Computed values

alpha-SnO in P4/nmm, #129, atomically thin sheet, thickness of 4 layers; PBE+D3; EA 3.94 eV; vs measured: SnO (P4/nmm): electron affinity = 3.8 eV (printed film about 4 nm thick, UPS)
ordered Sn0.5Ge0.5 in Iba2, #45; r²SCAN; DOS within ~0.4 eV of E_F 0.203 states/eV per atom; enthalpy of mixing ΔH_mix with respect to pure Ia-3 tin and Ia-3 germanium 27.03 meV atom⁻¹
CsAgF3 in I4/mcm, #140; PET-MAD-S 1.6 (machine-learned potential) (remark: doubtful); V/N 17.3 Å³ per atom; vs measured: volume = 17.94 Å³/atom (diffraction)
Sc5InN6 in C2/m, #12; WC; directionally averaged hole effective mass (harmonic mean) 0.396 m0
ζ-Nb4C3, substitutional O impurity at the C site (site 2 of 2), 1 out of 12; PBEsol; lattice constant a 3.134 Å; unit-cell parameter c 30.27 Å; average of the 6 shortest interatomic distances from the doping site 2.305 Å; change in cell volume per atom 0.209 %
ordered W0.5Mo0.5Se0.5Te1.5 in Pm, #6, atomically thin sheet, thickness of 3 layers; rev-vdW-DF2 (remark: doubtful); EA 4.56 eV
α-Si3N4, substitutional O impurity at the N site (site 3 of 4), 1 out of 16; PBE; lattice constant a 7.833 Å; unit-cell parameter c 5.710 Å; average of the 3 shortest interatomic distances from the doping site 1.921 Å; change in cell volume per atom 1.384 %
PtInGa in F-43m, #216, neutral Pt-on-In antisite defect, cell size N_atoms = 24; PBEsol; average nearest-neighbor outward relaxation at the defect site -0.039 Å; largest displacement of a host atom 0.054 Å
wurtzite CdSe in P63mc, #186, (11-20) surface, film 8.6 angstroms in thickness; r²SCAN; mean distance to the closest neighbouring atom 2.603 Å; film thickness measured between the outermost atomic centers 6.901 Å; min. internuclear distance 2.580 Å
perovskite KMgF3 in Pm-3m, neutral F vacancy, 40-atom cell; PBEsol; M_tot per cell 1 μB; largest atomic spin magnetic moment 0.039 μB
Ti3Sn in Cmcm, (001) surface, 9.4 Å film; r²SCAN+rVV10 (remark: doubtful: it includes the strain energy of another functional's geometry); γ_surf 1.92 J m-2
filled skutterudite LaFe4Sb12, substitutional Co impurity at the Fe site, 25% Co doping; PBE; M_tot per cell 0.000 μB; largest atomic spin magnetic moment 0.000 μB
ordered GaTe0.5Se0.5 in P3m1, #156, substitutional Bi impurity at the Te site (site 2 of 2), 1 out of 8; PBE+D3(BJ); lattice constant a 3.926 Å; unit-cell parameter c 16.26 Å; average of the 3 shortest interatomic distances from the doping site 2.745 Å; change in cell volume per atom -0.362 %
ordered Hf0.2Ti0.8SSe in P3m1, #156; r²SCAN+D3(BJ) (remark: doubtful); DOS within ~0.4 eV of E_F 0.175 states/eV per atom
GePb2 in I-4m2, #119; optB88-vdW; DOS within ~0.4 eV of E_F 0.294 states/eV per atom
RuPdSi4 in R-3m, #166; PBE; DOS within ~0.2 eV of E_F 0.342 states/eV per atom
Al4P2AsSb in Pmm2; PBEsol; enthalpy of formation -0.39 eV per atom
TiMoFe2 in P4/mmm; PBE; DOS within ~0.2 eV of E_F 0.839 states/eV per atom; mean Fermi velocity ⟨v_F⟩ 2.949 10⁵ m/s; DOS spin polarization near E_F 45.72 %; largest atomic spin magnetic moment 1.273 μB
MoRu in P-6m2, #187, (11-20) surface, film 9.6 angstroms in thickness; PBE; workfunction 4.33 eV
Mo2Co2Ni in I4/mmm, (110) surface, 7.4 Å film; r²SCAN; DOS within ~0.2 eV of E_F 0.928 states/eV per atom; DOS spin polarization near E_F -35.52 %; largest atomic spin magnetic moment 1.748 μB
HfSiC2 in R3m, (11-20) surface, 9.8 Å film; PBEsol; EA 3.00 eV
ordered W0.5Mo0.5Te2 in P-3m1, #164; rVV10; calculated width of the largest electronic gap close to E_F 0.705 eV; calculated electronic gap between occupied and empty levels 0.705 eV
Zn2SSe in Cm, (010) surface, 7.8 Å film; PET-OMAD-S (machine-learned potential); γ_surf 0.43 J m-2
InGa2As3 in Cmc21, #36, (110) surface, film 12.0 angstroms in thickness; PBE; IP 4.96 eV